Computed values

* KLi2AuO2 [Imm2]: vdW-DF-C09 theoretical E_gap 0.17 eV
* SiO2 [P6222, hexagonal], (10-10) in-plane biaxial strain of +1.6%: HSE06@PBE theoretical E_gap 7.26 eV; vs experimental value: SiO2 (P3221): optical gap = 8.5 eV (the onset of absorption, not the exciton's peak, at 80 K, by optical absorption, on a single crystal)
* BaSrHf2O6 [P4/mmm, tetragonal], P4/mmm ordering, 67% unlike pairs: r2SCAN0 theoretical E_gap 6.20 eV
* InGa2Al3N6 [Cm, monoclinic], +1% [001] uniaxial strain: HSE06@PBE theoretical E_gap 3.16 eV
* rutile-type ZrO2: PBE0 theoretical E_gap 6.00 eV; vs experimental value: ZrO2 (phase not stated): band gap = 5.8 eV (indirect)
* γ′-Fe4C [Pm-3m, cubic], (001) in-plane biaxial strain of +3%: r²SCAN theoretical E_gap 0.00 eV
* SnPt4Se10, atomically thin sheet, +2% in-plane biaxial strain: GGA-PBE theoretical E_gap 1.13 eV
* ordered W0.125Mo0.875N [Cm, monoclinic], P = 6 GPa: RPBE theoretical E_gap 0.00 eV
* ordered Ga0.5Al0.5As [Ima2, orthorhombic]: PBE0@PBE theoretical E_gap 2.39 eV
* orthorhombic BaTiO3, (010)-plane biaxial strain: -4.5%, cell clamped out of plane: HSEsol theoretical E_gap 3.54 eV; vs experimental value: BaTiO3 (perovskite): band gap = 3.2 eV (approximate, undoped)
* LiBe2SiGe [P4/nmm, tetragonal]: GGA-PBEsol theoretical E_gap 0.00 eV
* ordered Si0.5Ge0.5 [P3m1, trigonal], (0001) in-plane biaxial strain of +3.6%: B3PW91 theoretical E_gap 0.92 eV; vs experimental value: Si0.5Ge0.5 (alloy, amorphous): optical gap = 1.45 eV (film, hydrogenated a-Si,Ge:H, about 50 at.% Ge, glow discharge, Tauc plot)
* InGa2AlO6 [Cm], +1.6% biaxial strain in the (001) plane: r²SCAN theoretical E_gap 2.84 eV
* ordered AlP0.4As0.6 [R3m, rhombohedral]: GW (G₀W₀@PBE) theoretical E_gap 2.03 eV
* GeSiCSn [Pmn21, orthorhombic], +2% [001] uniaxial strain: HSE theoretical E_gap 0.58 eV
* ordered Al0.5Ga1.5O3 [R3, rhombohedral]: HSE06@PBE theoretical E_gap 5.07 eV; vs experimental value: Al0.5Ga1.5O3 (alloy, monoclinic beta, C2/m): band gap = 5.15 eV (film, XPS energy loss onset)
* Ta2TiVC4 [C2/m], -1% uniaxial strain along [010]: GGA-PBEsol theoretical E_gap 0.00 eV
* cinnabar-type HgSe, using the HgS cell parameters: GGA-PBEsol theoretical E_gap 0.56 eV; vs experimental value: unstrained HgSe (F-43m): band gap = 0.0 eV (zero-gap material)
* CsO [Immm, orthorhombic]: vdW-DF-C09 theoretical E_gap 1.98 eV
* hexagonal InGaO3 [P63/mmc, hexagonal]: GGA-PBE theoretical E_gap 1.48 eV; vs experimental value: InGaO3 (β-Ga2O3 type, C2/m): band gap = 3.3 eV (approximate)
* Si2P2O [Cmc21], -1% biaxial strain in the (001) plane: HSE theoretical E_gap 2.18 eV
* K3Cl2Br [P-3m1, trigonal]: GW (G₀W₀@PBE) theoretical E_gap 7.12 eV
* Hf2TiS6, atomically thin sheet, +1% in-plane biaxial strain: HSE theoretical E_gap 1.50 eV
* CuBiS2 [P4/mmm, tetragonal]: GGA-PBE theoretical E_gap 0.00 eV; vs experimental value: CuBiS2 (Pnma): band gap = 1.65 eV (approximate value)
* GaS, atomically thin sheet: rSCAN theoretical E_gap 3.01 eV
* Mn6GaSn [P-6m2, hexagonal], -1.6% [0001] uniaxial strain: GGA-PBEsol theoretical E_gap 0.00 eV
* AgGaSeS [I212121, orthorhombic], (001)-plane biaxial strain: -3%, cell clamped out of plane: PBE0@PBE theoretical E_gap 2.71 eV; vs experimental value: AgGaSeS (alloy, I-42d): band gap = 2.33 eV (nanostructure, UV-vis absorption edge extrapolation)
* SnGe3Te4 [Pm]: rev-vdW-DF2 (remark: doubtful: the gap is so narrow that the bands may be crossed or inverted) theoretical E_gap 0.09 eV
* NaY2CuS4 [Cmcm], -0.75% uniaxial strain along [001]: GGA-PBE theoretical E_gap 0.90 eV
* CaCdO2 [P4/mmm, tetragonal], (001) in-plane biaxial strain of +2.4%: HSE06@PBE theoretical E_gap 1.47 eV; vs experimental value: unstrained Cd0.5Ca0.5O (alloy, Fm-3m): optical gap = 2.83 eV
* SnGe2O6 [C222], at 4 GPa: HSE theoretical E_gap 4.66 eV
* Ba3ZrTi2O9 [P4mm, tetragonal], (001) in-plane biaxial strain of -1%: SCAN theoretical E_gap 2.19 eV